Simulation summary

antifluorite Na$_2$Se (Fm$\bar{3}$m)
functional: DFT (PBEsol)
V/N: 25.8 Å3/atom
measured: volume = 26.31 Å³/atom (diffraction)

WMo₂ReS₈ (No. 187)
functional: PBE+D3(BJ)
V/N: 17.2 Å3/atom

Sc$_2$Ge$_2$O$_7$ (Fd$\bar{3}$m), +0.8% biaxial strain in the (111) plane
functional: MACE-MPA-0 (machine-learned potential)
V/N: 10.5 Å3/atom

cubic ReO$_3$, +1% uniaxial strain along [001]
functional: MACE-MPA-0 (machine-learned potential)
V/N: 13.7 Å3/atom
measured: unstrained ReO3 (Pm-3m): volume = 13.02 Å³/atom (diffraction)

wurtzite CdTe
functional: DFT (PBEsol)
remark: doubtful
V/N: 33.9 Å3/atom
measured: CdTe (F-43m): volume = 34.01 Å³/atom (diffraction)

W$_3$MoSe$_8$ (P$\bar{6}$m2), +1% biaxial strain in the (0001) plane
functional: PET-OMat-S+D3(BJ) (machine-learned potential)
V/N: 20.2 Å3/atom

distorted inverse spinel LiCuVO$_4$
functional: DFT-LDA
remark: doubtful: the cell isn't fully relaxed
V/N: 9.5 Å3/atom
measured: volume = 10.26 Å³/atom (diffraction)

NiAs-type PtSn
functional: DFT (PBE)
V/N: 20.9 Å3/atom
measured: volume = 19.78 Å³/atom (diffraction)

Cd$_4$S$_2$SeTe (P3m1)
functional: DFT (PBE)
V/N: 29.4 Å3/atom

Fe$_3$Al (Fm$\bar{3}$m), at 5 GPa
functional: DFT (PBEsol)
V/N: 11.1 Å3/atom

CuInSn$_2$ (P$\bar{3}$m1)
functional: PET-OMat-S (machine-learned potential)
V/N: 24.5 Å3/atom

MgCd4ZnTe6 (Cm)
functional: PET-MAD-S 1.6+D3(BJ) (machine-learned potential)
V/N: 33.1 Å3/atom